{"formula": "tetragonal MoRh₂Cu intermetallic", "sg": "I4/mmm", "xc": "DFT-r2SCAN", "average volume per atom [Å^3/atom]": 13.6}
{"formula": "NaMn(SO4)2", "sg": "C2/m", "xc": "r2SCAN+U", "average volume per atom [Å^3/atom]": 12.2}
{"formula": "hexagonal magnesium hafnium boride Mg₃Hf₅B₈", "sg": "P6̄m2", "xc": "DFT-r2SCAN", "average volume per atom [Å^3/atom]": 13.0}
{"formula": "tetragonal titanium cobalt copper carbide Ti₅Co₂CuC₅", "sg": "P4/mmm", "xc": "DFT-r2SCAN", "average volume per atom [Å^3/atom]": 10.6}
{"formula": "orthorhombic BaPt₅In₂ intermetallic", "sg": "Pnma", "xc": "DFT-r2SCAN", "average volume per atom [Å^3/atom]": 20.6}
{"formula": "tetragonal NbV₄CrAu₂ intermetallic", "sg": "P4̄m2", "xc": "DFT-r2SCAN", "average volume per atom [Å^3/atom]": 15.2}
{"formula": "orthorhombic Nb₅B₂N₂", "sg": "Cmmm", "xc": "DFT-r2SCAN", "average volume per atom [Å^3/atom]": 12.1}
{"formula": "hexagonal magnesium vanadium oxide Mg₃VO₄", "sg": "P6₃/mmc", "xc": "DFT-r2SCAN", "average volume per atom [Å^3/atom]": 9.4}
{"formula": "monoclinic nickel tin telluride NiSn₂Te₃", "sg": "Pc", "xc": "r2SCAN+rVV10", "average volume per atom [Å^3/atom]": 27.1}
{"formula": "monoclinic indium titanium oxide InTiO₃", "sg": "P2₁/c", "xc": "r2SCAN+U", "average volume per atom [Å^3/atom]": 14.0}
{"formula": "monoclinic copper disulfide", "sg": "C2/m", "measured": "CuS2 (P21): volume 15.50 Å³/atom (293 K, diffraction)", "xc": "DFT-r2SCAN", "average volume per atom [Å^3/atom]": 16.7}
{"formula": "cubic Ag₃CuTeS", "sg": "I2₁3", "xc": "HSE06+D3", "average volume per atom [Å^3/atom]": 19.5}
{"formula": "tetragonal NbPdZn₂ intermetallic", "sg": "P4/mmm", "xc": "DFT-r2SCAN", "average volume per atom [Å^3/atom]": 15.3}
{"formula": "hexagonal Sr₃AuPO₂", "sg": "P6₃/mmc", "xc": "DFT-r2SCAN", "average volume per atom [Å^3/atom]": 20.2}
{"formula": "hexagonal titanium niobium telluride TiNb₃Te₆", "sg": "P6₃22", "xc": "r2SCAN+rVV10", "average volume per atom [Å^3/atom]": 25.2}
{"formula": "triclinic Mg₂Al₄ZrSiN₈", "sg": "P1", "xc": "DFT-r2SCAN", "average volume per atom [Å^3/atom]": 11.2}
{"formula": "Nb3V2N6", "sg": "P63/mcm", "xc": "DFT-r2SCAN", "average volume per atom [Å^3/atom]": 10.3}
{"formula": "orthorhombic mercury tantalum oxide HgTa₄O₁₁", "sg": "Ima2", "xc": "r2SCANh", "average volume per atom [Å^3/atom]": 12.4}
{"formula": "orthorhombic scandium aluminum nitride Sc₂AlN₃", "sg": "Imm2", "xc": "DFT-r2SCAN", "average volume per atom [Å^3/atom]": 11.1}
{"formula": "Ca2RuO5", "sg": "P21/c", "xc": "DFT-r2SCAN", "average volume per atom [Å^3/atom]": 14.3}
{"formula": "orthorhombic CuGaGeP₃", "sg": "Pnnm", "xc": "r2SCAN+rVV10", "average volume per atom [Å^3/atom]": 19.0}
{"formula": "rhombohedral nickel cobalt oxide NiCoO₃", "sg": "R3̄", "xc": "r2SCAN+U+rVV10", "average volume per atom [Å^3/atom]": 8.8}
{"formula": "orthorhombic strontium niobium tungsten oxide SrNbWO₆", "sg": "Pmn2₁", "xc": "DFT-r2SCAN", "average volume per atom [Å^3/atom]": 13.1}
{"formula": "tetragonal bismuth(III) oxide", "sg": "P4₂/m", "measured": "Bi2O3 (P-421c): volume 16.91 Å³/atom (diffraction)", "xc": "DFT-r2SCAN", "average volume per atom [Å^3/atom]": 17.8}